Simulation summary

HSE06+D3 gives AsBa₂F in Pbca, No. 61 a calculated least direct gap of 2.10 eV, a calculated band gap with spin-orbit coupling of 1.97 eV, a density of 5.27 g/cm³ and an energy above competing phases of 19 meV/atom.

r²SCAN gives Be3WN4 in P63mc a calculated least direct gap of 3.69 eV and a calculated band gap with spin-orbit coupling of 3.49 eV.

r2SCAN+rVV10 gives Al7Te10 in R32 (no spin) a calculated least direct gap of 1.75 eV.

HSE06 predicts that BiO₆PbRbTe in Pmn2₁, No. 31 has a calculated least direct gap of 3.36 eV and a calculated band gap with spin-orbit coupling of 2.47 eV.

HSE06 predicts that As₄Ga₄HgS in R3m, No. 160 has a calculated least direct gap of 1.03 eV, a calculated band gap with spin-orbit coupling of 0.92 eV, a density of 5.75 g/cm³ and an energy above competing phases of 5 meV/atom.

HSE06 gives K3Mg2F7 in I4/mmm a calculated least direct gap of 9.32 eV.

HSE06 predicts that Li₂MgSbSe₄Tl in Cm, No. 8 has a calculated least direct gap of 1.07 eV.

r²SCAN predicts that AlAsSe₃Zn₃ in C222₁, No. 20 has a calculated least direct gap of 1.27 eV.

HSE06 predicts that KY2PTe2 in P-3m1 has a calculated least direct gap of 1.92 eV and a calculated band gap with spin-orbit coupling of 0.50 eV.

HSE06 predicts that monoclinic Gd2O3 in C2/m has a calculated least direct gap of 5.52 eV. Experiment gives it an optical gap of 5.1 eV (roughly, at an unstated temperature, by electron energy-loss spectroscopy, on a thinned polycrystal).

HSE06 gives GeSi4H2Br in C2/m a calculated least direct gap of 2.12 eV and a calculated band gap with spin-orbit coupling of 1.93 eV.

HSE06 predicts that CuGeK₃Si₃ in Pmn2₁, No. 31 has a calculated least direct gap of 1.72 eV and a calculated band gap with spin-orbit coupling of 1.58 eV.

HSE06 gives HgNb₆S₁₄ in P1, No. 1 a calculated least direct gap of 0.24 eV.

HSE06 gives TlLaW2O8 in P2 a calculated least direct gap of 3.35 eV and a calculated band gap with spin-orbit coupling of 3.29 eV.

HSE06 gives As₂OsPt₂Sb₂Te₂ in Pbca, No. 61 a calculated least direct gap of 0.67 eV and a calculated band gap with spin-orbit coupling of 0.33 eV.

HSE06 predicts that KHC₂O in P1̄, No. 2 has a calculated least direct gap of 0.51 eV.

HSE06 predicts that AgCsS in P4/nmm, No. 129 has a calculated least direct gap of 2.02 eV and a calculated band gap with spin-orbit coupling of 1.95 eV.

HSE06 gives ordered Ta₀.₅Nb₀.₅S₃ in P1̄, No. 2 a calculated least direct gap of 1.33 eV and a calculated band gap with spin-orbit coupling of 1.02 eV.

HSE06 predicts that yttrium oxyselenide (Y₂O₂Se) in P3̄m1, No. 164 has a calculated least direct gap of 3.43 eV and a calculated band gap with spin-orbit coupling of 3.05 eV.

HSE06 gives Sr3Th2Sn2As6 in R-3m a calculated least direct gap of 0.65 eV.

HSE06 predicts that O₈SnTi₃ in P2, No. 3 has a calculated least direct gap of 4.20 eV and a calculated band gap with spin-orbit coupling of 4.04 eV.

r2SCAN+D4 predicts that Li5BiTe in P63/mmc has a calculated least direct gap of 1.95 eV.

HSE06 gives anatase-type stannic oxide in I4₁/amd, No. 141 a calculated least direct gap of 3.95 eV, a calculated band gap with spin-orbit coupling of 3.47 eV, a density of 6.17 g/cm³ and an energy above competing phases of 67 meV/atom. In experiments on SnO2 (rutile, P42/mnm), the band gap is 3.8 eV (powder, UV-vis-NIR diffuse reflectance). In experiments on SnO2 (tetragonal, P42/mnm), the band gap is 3.6 eV and the density is 7 g/cm³.

HSE06 gives Ba₄OSb₂ in Pnma, No. 62 a calculated least direct gap of 1.80 eV.